GGA-PBEsol run on Si7C in P-4m2, No. 115, -0.5% (001) biaxial strain finished: calculated bandgap energy = 0.00 eV
GGA-PBEsol run on Ni6In2C in Fm-3m, No. 225 finished: bulk resistivity at room temperature = 17.9 μΩ cm
r²SCAN run on CuSiAsSe in R3m finished: volume per atom = 20.7 Å³ per atom
GGA-PBEsol run on BaCrF6 in R-3m, at 4 GPa finished: wavenumber of the lowest-lying optical phonon at the Brillouin zone centre (negative if imaginary) = -52.65 cm^-1
GGA-PBEsol run on TiCoCuAl in Pmmm, No. 47 finished: volumetric mass density = 6.468 g cm⁻³, avg. NN distance rNN = 2.496 angstrom, a = 2.959 angstrom, unit cell dimension b = 4.021 angstrom, lattice parameter c = 4.258 angstrom, mean bond length between the Cu site and its 14 nearest neighbours = 2.713 angstrom
r²SCAN run on Ac4AsPH4Br2 in C2/m finished: volumetric mass density = 7.131 g cm⁻³, avg. NN distance rNN = 2.727 angstrom, a = 18.58 angstrom, unit cell dimension b = 4.314 angstrom, lattice parameter c = 7.474 angstrom, angle between the a and c axes of the conventional cell = 113.7 degrees
GGA-PBEsol run on Ca8AgPd3 in P422, No. 89 finished: bulk modulus B = 38 GPa
evGW0@PBEsol run on Tl2In2Br5Cl in P1, No. 1 finished: calculated bandgap energy = 2.49 eV
GGA-PBEsol run on Ca2Cu2NAs in P-6m2, No. 187 finished: density of states N(E) averaged over approximately EF ± 0.2 eV = 0.154 states/eV per atom
rev-vdW-DF2 run on GeInSbSe in P3m1, No. 156 finished: bulk modulus B = 29 GPa
GGA-PBEsol run on LaNi4Ge in Cmmm finished: volume per atom = 14.3 Å³ per atom
PET-MAD-S 1.6 (machine-learned potential) run on KTlSeS in Ima2, No. 46, [010] axis strained uniaxially by +1.5% finished: volume per atom = 28.3 Å³ per atom
HSE run on Y2ZrN3 in P-3m1 finished: volume per atom = 13.5 Å³ per atom
BEEF-vdW run on ZrGa in P4/mmm, No. 123, fixed ZrAl cell finished: basal-plane ρλ = 8.338 10⁻¹⁶ Ω m², bulk resistivity × MFP, c direction = 14.68 10⁻¹⁶ Ω m²
PET-OMat-S (machine-learned potential) run on AgS2 in Cc, No. 9 finished: volume per atom = 22.5 Å³ per atom
r²SCAN+D3(BJ) run on InTaO4 in I41/a (remark: doubtful: it includes the strain energy of another functional's geometry) finished: ΔHf = -2.56 eV atom⁻¹
r²SCAN+SOC run on CuHg2AlTe4 in I-42m, No. 121 (remark: doubtful: the gap is so narrow that the bands may be inverted) finished: electron band mass = 0.04 m0
r²SCAN run on KRbLi2I4 in Amm2 finished: volume per atom = 39.0 Å³ per atom
GGA-PBEsol run on delafossite PdCoO2 in R-3m, at 10 GPa (remark: doubtful: two programs disagree under PBEsol) finished: c-axis Drude plasma frequency = 0.275 eV, bulk resistivity × MFP, c direction = 3447 10⁻¹⁶ Ω m² [experiment: PdCoO2 (R-3m): plasma energy 0.285 eV (along c, at room temperature, from a fit to reflectance spectra, on a single crystal)]
PET-OMat-S (machine-learned potential) run on MgZn2S2Se in P3m1 finished: ΔHf = -0.97 eV atom⁻¹
HSE12s+SOC run on PtTiNb2S8 in P3m1, No. 156, -1.2% (0001) biaxial strain finished: density of states N(E) averaged over approximately EF ± 0.4 eV = 0.284 states/eV per atom
GGA-PBEsol run on Hf2MoIn in P4/mmm, No. 123, 6 GPa finished: volume per atom = 18.7 Å³ per atom
WC run on RbAsCl3F in P1, No. 1 (remark: doubtful: it includes the strain energy of another functional's geometry) finished: alloy formation enthalpy from the C2 parent compounds RbAsF4 and RbAsCl4 = 0.820 meV/atom
GGA-PBEsol run on body-centered tetragonal indium, -1.5% (100) biaxial strain finished: volume per atom = 25.2 Å³ per atom [experiment: unstrained In (I4/mmm): volume 25.49 Å³/atom (diffraction)]
RPA@r²SCAN run on MoSiC2 in R3m, No. 160 finished: ΔHf = 0.32 eV atom⁻¹
PET-MAD-S 1.6 (machine-learned potential) run on CdHg3Te4 in Amm2, +1.8% shear strain between [001] and [100] finished: strain energy Es = 0.642 meV/atom, shear stress = 0.326 GPa
optB88-vdW run on rhombohedral BiAlO3 in R3c, No. 161, +2.4% equibiaxial strain in (11-20), other strain components zero finished: strain energy Es = 11.38 meV/atom, average in-plane stress (tensile positive) = 6.167 GPa
GLLB-SC run on chalcostibite copper antimony disulfide, [010] axis strained uniaxially by -1.6% finished: calculated direct band gap = 2.230 eV [experiment: unstrained CuSbS2 (Pnma): smallest direct gap 1.45 eV (powder, diffuse reflectance)]
SevenNet-0 (machine-learned potential) run on Ti3S in R-3c, No. 167 (remark: doubtful: it relaxed to a cell whose proportions differ from the given one's by over 8%) finished: G_VRH = 30.43 GPa, Hill Young's modulus EH = 83.36 GPa, elastic constant C11 = 143.2 GPa, elastic constant C12 = 83.10 GPa, elastic constant C13 = 85.15 GPa, elastic constant C33 = 168.2 GPa
r²SCAN run on nickel monoaluminide in P213, No. 198 finished: total EPC strength λ = 0.162, electron mean free path at 300 K = 13.32 nm
r²SCAN run on BeHg3S2Se2 in Fmm2, No. 42, +2% (001) biaxial strain finished: wavenumber of the lowest-lying optical phonon at the Brillouin zone centre (negative if imaginary) = 22.83 cm^-1
rev-vdW-DF2 run on MoNi6Al in P4/mmm, No. 123 (remark: doubtful: it includes the strain energy of another functional's geometry) finished: ΔHf = -0.27 eV atom⁻¹